Simulation summary

With DFT-r2SCAN, we obtain for Mn<sub>2</sub>Al intermetallic (I4/mmm) (-1% biaxial strain in the (110) plane) a V/N of 11.1 Å3/atom.
With PET-OMat-S (machine-learned potential), we obtain for the manganese gallium vanadium selenide Mn<sub>3</sub>GaVSe<sub>8</sub> (R3m) a V/N of 20.2 Å3/atom.
When Ce3Ni2B2N3 (I4/mmm) is measured, the volume is 13.01 Å³/atom (diffraction). With PET-OMat-S (machine-learned potential), we obtain for Ce3Ni2B2N3 (I4/mmm) a V/N of 12.9 Å3/atom.
With DFT-PBEsol, we obtain for the calcium osmium bismuth oxide Ca<sub>2</sub>OsBiO<sub>6</sub> (R-3) (remark: doubtful: the cell isn't fully relaxed) a V/N of 13.5 Å3/atom.
With DFT-PBEsol, we obtain for the radium bismuth oxide RaBi<sub>2</sub>O<sub>6</sub> (P-31m) a V/N of 18.0 Å3/atom.
In the lab, FeS (P-62c) shows a volume of 15.08 Å³/atom (294 K, diffraction). Calculations on FeS (P63/mmc) with HSEsol (remark: doubtful: a missing or small moment may come from starting with too little spin, or none) yield a V/N of 12.6 Å3/atom.
Calculations on In<sub>2</sub>AlAs<sub>2</sub>Sb (P-3m1) with DFT-r2SCAN yield a V/N of 23.0 Å3/atom.
With DFT-HSE06, we obtain for Ag<sub>9</sub>Al<sub>5</sub>In intermetallic (R3) a V/N of 18.9 Å3/atom.
Measurements on C8H18N2O4 (C2/m) find a volume of 8.38 Å³/atom (298 K, diffraction). With vdW-DF, we obtain for C<sub>8</sub>H<sub>18</sub>N<sub>2</sub>O<sub>4</sub> (C2/m) a V/N of 8.7 Å3/atom.
With DFT-r2SCAN, we obtain for Ti<sub>5</sub>Co<sub>2</sub> intermetallic (C2/c) (-2% uniaxial strain along [010]) a V/N of 15.2 Å3/atom.
With GFN1-xTB (tight binding), we obtain for VPd<sub>7</sub> intermetallic (I4/mmm) (+2% biaxial strain in the (110) plane) a V/N of 15.2 Å3/atom.
Calculations on Sc<sub>4</sub>Sb<sub>3</sub>Se (Cmmm) (+1% biaxial strain in the (001) plane) with DFT-r2SCAN yield a V/N of 24.6 Å3/atom.